Compound, Symmetry, System, Theory, Remark, Result, measured
Ag2FeSnS4, "I-42m, no. 121", 300 K, r2SCAN meta-GGA, -, frequency below which heat is carried (50%) 31 cm-1; frequency below which heat is carried (90%) 100 cm-1, -
Ca2PdGe3, "P6/mmm, no. 191", -, r2SCAN meta-GGA, -, plasma energy (a) 3.0 eV; plasma energy (c) 4.0 eV, -
BaGa2Te4, "P4/nbm, no. 125", -, r2SCAN+rVV10, -, vibrational free energy (50 K) 19 meV/atom; vibrational free energy (100 K) 12 meV/atom; vibrational free energy (200 K) -17 meV/atom; vibrational free energy (298 K) -58 meV/atom; vibrational free energy (600 K) -227 meV/atom; vibrational free energy (1000 K) -511 meV/atom, -
CaMnF5, "C2/c, no. 15", -, r2SCAN+U, -, volume 14.5 Å³ per atom, "CaMnF5 (P2/c): volume 14.28 Å³/atom (293 K, diffraction)"
LaInTeO6, P-31c, -, r2SCAN meta-GGA, -, volume 14.4 Å³ per atom, -
lanthanum fluoride, "Pmmn, no. 59", electrons as charge carriers, r2SCAN + SOC, "The electrons are so heavy that they may hop rather than move in bands, which the calculation assumes", Seebeck coefficient at 300 K (doping 1e+18 per cm³) -730 μV/K; Seebeck coefficient at 300 K (doping 1e+19 per cm³) -532 μV/K; Seebeck coefficient at 300 K (doping 1e+20 per cm³) -336 μV/K; Seebeck coefficient at 300 K (doping 1e+21 per cm³) -155 μV/K, -
BaIn2Te4, "I422, no. 97", -, r2SCAN+rVV10 and r2SCAN, -, largest longitudinal e 0.00 C/m²; largest longitudinal d 0.0 pC/N; largest shear d 7.2 pC/N; size of hydrostatic d 0.0 pC/N; largest longitudinal g 0.0 mV m/N; largest thickness coupling k2 0.0 %, -
MgInF5, C2/c, -, r2SCAN meta-GGA, -, band gap's slope at 300 K (by vibrations at a fixed lattice) -1.99 meV/K; band gap's zero point shift (by vibrations at a fixed lattice) -838 meV; band gap's shift at 300 K (by vibrations at a fixed lattice) -1193 meV, -
barium indate, "P4/mmm, no. 123", electrons as charge carriers, r2SCAN + SOC, "The undoped crystal's own electrons and holes change the coefficient by 10 μV/K or more up to 10¹⁸ per cm³ at 900 K, and the second set's often at heavier doping and lower temperature too. Those values hang on the gap, and on giving electrons and holes the same relaxation time. r2SCAN usually makes a gap too narrow. HSE06 gives these bands a gap of 1.45 eV", Seebeck coefficient at 600 K (doping 1e+18 per cm³) -395 μV/K; Seebeck coefficient at 600 K (doping 1e+19 per cm³) -207 μV/K; Seebeck coefficient at 600 K (doping 1e+20 per cm³) -70 μV/K, -
Al2TiCl8, "C2/c, no. 15", -, r2SCAN+U+rVV10, -, vibrational free energy (50 K) 39 meV/atom; vibrational free energy (100 K) 34 meV/atom; vibrational free energy (200 K) 15 meV/atom; vibrational free energy (298 K) -15 meV/atom; vibrational free energy (600 K) -145 meV/atom; vibrational free energy (1000 K) -377 meV/atom, -
NaTl3Cu4Te2O12, "C2/m, no. 12", -, r2SCAN meta-GGA, -, "rms displacement at 298 K (Cu, a) 0.124 Å; rms displacement at 298 K (Cu, b) 0.086 Å; rms displacement at 298 K (Cu, c) 0.078 Å; rms displacement at 298 K (Te, a) 0.097 Å; rms displacement at 298 K (Te, b) 0.075 Å; rms displacement at 298 K (Te, c) 0.064 Å", -
Rb2Al2Si3O10, Fdd2, -, r2SCAN meta-GGA, -, static dielectric constant 8.0, -
matlockite-type gadolinium oxychloride, -, 300 K, r2SCAN meta-GGA, -, lattice thermal conductivity within one 100 nm grain (a) 6.0 W/(m K); lattice thermal conductivity within one 100 nm grain (b) 6.0 W/(m K); lattice thermal conductivity within one 100 nm grain (c) 1.2 W/(m K), -
Ba7Cl2F12, "P-6, no. 174", hole transport, r2SCAN + SOC, "The holes are so heavy that they may hop rather than move in bands, which the calculation assumes", Seebeck coefficient at 300 K (doping 1e+18 per cm³) 681 μV/K; Seebeck coefficient at 300 K (doping 1e+19 per cm³) 483 μV/K; Seebeck coefficient at 300 K (doping 1e+20 per cm³) 284 μV/K; Seebeck coefficient at 300 K (doping 1e+21 per cm³) 87 μV/K, -
Cu2B2Se3S, "C2, no. 5", 300 K, r2SCAN meta-GGA, -, frequency below which heat is carried (50%) 44 cm-1; frequency below which heat is carried (90%) 86 cm-1, -
Bi6GeSe10, "R-3m, no. 166", -, r2SCAN+rVV10, -, energy above hull 12 meV/atom; cohesive energy 3.13 eV/atom; density 7.33 g/cm³; formation energy with spin-orbit coupling -0.313 eV/atom, -
BaMn(BO3)2, "R-3, no. 148", 300 K, r2SCAN+U, -, median speed (heat carriers along the worst direction) 2.2 km/s; median lifetime (heat carriers along the worst direction) 22 ps, -
MgHfN2, "Pnma, no. 62", -, r2SCAN meta-GGA, without LO-TO splitting, highest zone-center phonon frequency 751 cm⁻¹, -
BaMn(SO4)2, P321, -, r2SCAN+U and HSE06, -, electronic permittivity 2.56; ionic permittivity 5.00; refractive index 1.60; birefringence 0.007; reflectance below the gap 0.053; electronic polarisability 14.1 Å³ per formula unit, -
Ta2GaC MAX phase, -, -, PBEsol + SOC, -, resistivity rise at 300 K 0.39 % per K; resistivity at 77 K 3.0 μΩ cm; resistivity of 8nm wire along best of three axes at 300 K 25 μΩ cm; current weighted mean free path at 300 K 7.2 nm; Drude lifetime at 300 K 11 fs; electronic thermal conductivity by Wiedemann Franz at 300 K 36 W/(m K), -
platinum disulfide, "Pbca, no. 61", -, r2SCAN+rVV10, has imaginary modes; without LO-TO splitting, highest zone-center phonon frequency 459 cm⁻¹, "PtS2 (P-3m1): highest zone-centre phonon 343 cm⁻¹ (film, Raman)"
Zn2TeSe, P-4m2, at 600 K, r2SCAN+rVV10, -, lattice thermal conductivity 5.6 W/(m K); isotopically pure lattice thermal conductivity 5.7 W/(m K); lattice thermal conductivity in 100 nm grains 3.3 W/(m K); lattice thermal diffusivity 3.5 mm²/s; isochoric heat capacity 1.62 MJ/(m³ K); heat capacity weighted anharmonic linewidth percent of frequency 3.0, -
SbAsTe3, C2/m, -, r2SCAN + SOC, "The undoped crystal's own electrons and holes change the coefficient by 10 μV/K or more up to 10¹⁸ per cm³ at 300 K, up to 10¹⁹ at 600 K and up to 10²⁰ at 900 K, and the second set's often at heavier doping and lower temperature too. Those values, of which some even have their sign reversed, hang on the gap, and on giving electrons and holes the same relaxation time. r2SCAN usually makes a gap too narrow. HSE06 gives these bands a gap of 0.35 eV", "undoped Seebeck coefficient (third, 300 K) 167 μV/K; undoped Seebeck coefficient (third, 600 K) 152 μV/K; undoped Seebeck coefficient (third, 900 K) 87 μV/K", -
h-boron nitride, -, electrons as charge carriers, PBEsol on HSE06 bands, The power factor isn't converged with the carriers' mesh of wavevectors, drift mobility at 300 K (a) 89 cm²/(V s); drift mobility at 300 K (c) 9.1 cm²/(V s), -